First-principles data

| crystal | space group | case | theory | remark | result | measured |
|---|---|---|---|---|---|---|
| ZnNiC6N6 | Fm-3m, no. 225 | - | PBEsol | - | hole mass (harmonic mean over directions) 1.251 m_e | - |
| C8H9NOS | P-1, no. 2 | at a pressure of 1.5 GPa | r2SCAN+D3(BJ) | - | hole mass (harmonic mean over directions) 2.366 m_e | - |
| GaCd2AgS4 | Pm, no. 6 | constrained to the AgCd2GaSe4 lattice | HSE06 | - | calculated band gap 0.64 eV | unstrained GaCd2AgS4 (orthorhombic, Pmn21): optical gap 2.15 eV (300 K) |
| ZnCu2SiTe3S | Pc | - | MACE-MPA-0 (machine-learned potential) | - | shear modulus (Hill average) 20.82 GPa; Young's modulus (Hill average) 55.06 GPa; Poisson's ratio (Hill average) 0.322; longitudinal speed of sound in a polycrystal 3.894 km/s; transverse speed of sound in a polycrystal 1.995 km/s; elastic Debye temperature 226.9 K | - |
| Sn3S4Te2 | P3m1, no. 156 | biaxial ε∥ = -1%, (0001) plane | r2SCAN+D3(BJ) | - | density of states within about 0.2 eV of the Fermi level 0.240 states/eV per atom; energy relative to the unstrained cell 1.843 meV/atom; mean in-plane stress, positive in tension -1.147 GPa | - |
| ZnFe2Si | P4/mmm, no. 123 | +4.5% axial strain along [001] at fixed cross-section | PET-OMat-S (machine-learned potential) | - | energy relative to the unstrained cell 12.72 meV/atom; uniaxial stress, positive in tension 7.323 GPa | - |
| chalcopyrite AgAlSe2 | I-42d | -0.5% uniaxial strain along [001] | MACE-MPA-0 (machine-learned potential) | - | volume 25.4 Å³/atom | unstrained AgAlSe2 (I-42d): volume 23.83 Å³/atom (diffraction) |
| InCuAgY | F-43m, no. 216 | - | WC | - | elastic constant C44 54.30 GPa; Poisson's ratio (Hill average) 0.330; longitudinal speed of sound in a polycrystal 4.260 km/s; transverse speed of sound in a polycrystal 2.147 km/s; elastic Debye temperature 268.5 K | - |
| TaAg2Al5 | I4/mmm | - | EAM (force field) | - | volume 16.9 Å³/atom | - |
| AgBiTe2 | R-3m | started as P-3m1 | vdW-DF-cx | doubtful | energy relative to the R-3m structure -6.79 meV/atom | - |
| BeCd3S2Se2 | R3m | - | TPSSh | - | calculated smallest direct gap 1.754 eV | - |
| Pd3Co | Cmmm, no. 65 | - | PBEsol | - | density 11.42 g/cm³; mean distance to the nearest neighbour 2.684 Å; lattice constant a 5.369 Å; lattice constant b 7.579 Å; lattice constant c 2.703 Å; mean distance from the Co site to its 12 nearest neighbours 2.689 Å | - |
| ZnRuBa2N | P4/mmm, no. 123 | - | LDA | doubtful: it includes the strain energy of another functional's geometry | energy of formation -0.35 eV/atom | - |
| SnBa2Te3 | P-3m1, no. 164 | - | mBEEF | - | volume 40.5 Å³/atom | - |
| ZnO | P3m1, no. 156 | biaxial ε∥ = +3.6%, (0001) plane | rigid-ion Morse (force field) | - | volume 11.9 Å³/atom | unstrained ZnO (P63mc): volume 11.90 Å³/atom (298 K, diffraction) |
| GaInAsSb | Pmmn, no. 59 | - | PBEsol | - | density 7.055 g/cm³; mean distance to the nearest neighbour 2.836 Å; lattice constant a 5.314 Å; lattice constant b 5.627 Å; lattice constant c 6.001 Å; mean distance from the Ga site to its 8 nearest neighbours 2.971 Å | - |